DFT results

When the (001) surface of low cristobalite (O<sub>2</sub>Si) (8.8 Å film) is calculated with GGA-PBEsol, the IP is 8.07 eV. Experimentally, O2Si (amorphous) has an ionisation energy of 9.4 eV. We ran r²SCAN on the (010) ordered Ga<sub>0.5</sub>Al<sub>0.5</sub>N surface (#8) (4.7 Å film) and found that its IP is 5.64 eV. We ran GGA-PBEsol on the (100) ordered Hg<sub>0.5</sub>Zn<sub>0.5</sub>Te surface (#33) (3.8 Å film) and found that its IP is 5.22 eV. When the (10-10) surface of GaAl2N3 (P31m) (14.1 Å film) is calculated with HSE, the IP is 6.56 eV. When the (001) IrPTe surface (#61) (18.3 Å film) is calculated with GGA-PBEsol, the IP is 4.93 eV. We ran r²SCAN on the (100) CsRbSbTl surface (#44) (9.2 Å film) and found that its IP is 2.16 eV. We ran r2SCAN+D3(BJ) on a 2D form of ClOV (#59) (1 layer) and found that its IP is 5.75 eV. When the (010) surface of CsInBr3 (P-1) (22.5 Å film) is calculated with MS1, the IP is 5.92 eV. We ran r2SCAN+D4 on the (101) Br<sub>4</sub>Cl<sub>2</sub>Rb<sub>2</sub>Te surface (#87) (12.2 Å film) and found that its IP is 6.22 eV. We ran vdW-DF2 on the (11-20) Be<sub>2</sub>Se<sub>5</sub>Zn<sub>3</sub> surface (#160) (3.8 Å film) and found that its IP is 6.28 eV. We ran GGA-PBEsol on the (010) surface of FeSeS (P21/c) (5.5 Å film) and found that its IP is 4.74 eV. When a (100) thin film of Ca<sub>4</sub>GeS<sub>5</sub> (about 9 Å thick (on the ordered crystal's own axes), with Zn for the outermost Ca) is calculated with r²SCAN, the IP is 5.59 eV. We ran PBE0@PBE on the (100) ordered PbS<sub>0.5</sub>Se<sub>0.5</sub> surface (#31) (8.6 Å film) and found that its IP is 5.31 eV. When the (001) BiO<sub>4</sub>Sc surface (#13) (8.0 Å film) is calculated with HSE, the IP is 7.95 eV. When a neutral Se-on-Pd antisite in a sheet of Pd2Se3 (20-atom cell) is calculated with GGA-PBEsol, the IP is 4.50 eV. When the (11-20) GaSb surface (#166) (8.7 Å film) is calculated with r2SCAN+SOC, the IP is 4.69 eV. In experiments on GaSb (F-43m), the ionisation energy is 4.91 eV. When the (010) As<sub>2</sub>AuIn surface (#12) (3.7 Å film) is calculated with r²SCAN, the IP is 4.64 eV. We ran optB88-vdW on a (11-20) thin film of BaGeZn (about 9 Å thick, with Sr for the outermost Ba) and found that its IP is 3.23 eV. When a neutral O vacancy in a sheet of VOF3 (40-atom cell) is calculated with BEEF-vdW (remark: doubtful), the IP is 7.13 eV. When a 2D form of S<sub>3</sub>Sc<sub>2</sub> is calculated with HSE, the IP is 7.78 eV. When the (100) BiIO<sub>2</sub>Ra surface (#63) (9.2 Å film) is calculated with HSE, the IP is 5.02 eV. We ran EV93 on the (10-11) Bi<sub>2</sub>O<sub>6</sub>Sr surface (#193) (8.8 Å film) and found that its IP is 6.80 eV. We ran r²SCAN on the (11-20) ordered MgS<sub>0.5</sub>Te<sub>0.5</sub> surface (#160) (6.4 Å film) and found that its IP is 5.85 eV. We ran HSE on a (0001)-oriented surface of cesium hexachlorocerate(IV) (No. 164) (18.0-Å-thick slab) and found that its IP is 7.85 eV. When the (110) Ca<sub>2</sub>Nb<sub>2</sub>O<sub>7</sub> surface (#12) (10.9 Å film) is calculated with r²SCAN, the IP is 6.91 eV. We ran AM05 on the (100) surface of LiAuS2 (C2/m) (10.1 Å film) and found that its IP is 5.81 eV. When a 2D form of S<sub>5</sub>TeZr<sub>3</sub> (#157) (3 layers) is calculated with HSE06+D3, the IP is 6.43 eV. When the (10-10) AgAlSe<sub>2</sub> surface (#166) (6.4 Å film) is calculated with HSE12, the IP is 5.37 eV. When a Va<sub>S</sub><sup>×</sup> center in a sheet of ordered GaTe<sub>0.5</sub>S<sub>0.5</sub> (48-atom cell) is calculated with DFT-LDA (remark: doubtful), the IP is 5.01 eV. We ran r2SCAN+D3(BJ) on the (100) ordered Mg<sub>0.5</sub>Zn<sub>0.5</sub>Se surface (#31) (4.1 Å film) and found that its IP is 6.41 eV. When the (110) AuCa<sub>4</sub>N<sub>2</sub>Sn surface (#38) (5.7 Å film) is calculated with r2SCAN+D3(BJ), the IP is 2.72 eV. When a 2D form of Se<sub>2</sub>Zr (#186) (4 layers) is calculated with rev-vdW-DF2 (remark: doubtful), the IP is 5.76 eV. When Se2Zr (P-3m1) is measured, the ionisation energy is 6.12 eV (single crystal, (001) face, photoemission).